Computed values

[PET-MAD-S 1.6 (machine-learned potential)] Sn3Si5 in P3m1: cell volume per atom = 25.1 Å^3/atom
[PBE] chalcopyrite GaCuS2, I-42d before relaxation: cell volume per atom = 19.2 Å^3/atom [experiment: volume = 18.75 Å³/atom (diffraction)]
[SevenNet-0 (machine-learned potential)] PtTe2 in P-3m1: cell volume per atom = 26.4 Å^3/atom [experiment: volume = 24.43 Å³/atom (diffraction)]
[PET-OMat-S (machine-learned potential)] Pb2SSe in R-3m: cell volume per atom = 28.5 Å^3/atom
[r²SCAN] SnPb2Se3 in P-3m1, 1 GPa: cell volume per atom = 28.2 Å^3/atom
[r²SCAN+rVV10] ZrPbN2 in P3m1, 6 GPa: cell volume per atom = 17.8 Å^3/atom
[GFN1-xTB (tight binding)] GeSi3 in R3m, 1 GPa: cell volume per atom = 22.3 Å^3/atom
[LDA] HfNb2TiC4 in C2/m, -1.5% biaxial strain in the (100) plane: cell volume per atom = 10.7 Å^3/atom
[PBE] Ni2PtCo in C2/m: cell volume per atom = 12.3 Å^3/atom
[PBE] SnZrMg2S6 in R3: cell volume per atom = 21.6 Å^3/atom
[WC] SnOS in P4/nmm: cell volume per atom = 15.8 Å^3/atom
[revPBE+D3(BJ)] CdLi3 in Fm-3m: cell volume per atom = 15.9 Å^3/atom
[LDA] Ti2LaNaO6 in Pmm2, 7.5 GPa: cell volume per atom = 10.9 Å^3/atom
[PET-OMat-S (machine-learned potential)] Ga4NP2As in R3m: cell volume per atom = 19.2 Å^3/atom
[PBE+U] MnKF5 in Cmce: cell volume per atom = 16.8 Å^3/atom
[PBE] Al2In2ScN5 in R3m: cell volume per atom = 13.6 Å^3/atom
[MACE-MPA-0 (machine-learned potential)] Ni3Ga in Pm-3m: cell volume per atom = 11.5 Å^3/atom
[r²SCAN] AgLi2Sb in Fm-3m: cell volume per atom = 17.7 Å^3/atom [experiment: AgLi2Sb (F-43m): volume = 17.83 Å³/atom (diffraction)]
[PBE] Ge-II: cell volume per atom = 19.2 Å^3/atom [experiment: Ge (Fd-3m): volume = 22.64 Å³/atom (298 K, diffraction)]
[SevenNet-0 (machine-learned potential)] SnBaCO in P3m1: cell volume per atom = 20.3 Å^3/atom
[LDA] Pb2Si4CGe5 in P3m1, 4.5 GPa: cell volume per atom = 19.1 Å^3/atom
[PBE+D3(BJ)] berndtite (SnS2) in P-3m1, +1% equibiaxial strain in (0001): cell volume per atom = 22.7 Å^3/atom
[PBE] GeInSbS4 in I-4m2: cell volume per atom = 22.8 Å^3/atom
[PBEsol+D3] AlGa3P2As2 in Amm2: cell volume per atom = 21.5 Å^3/atom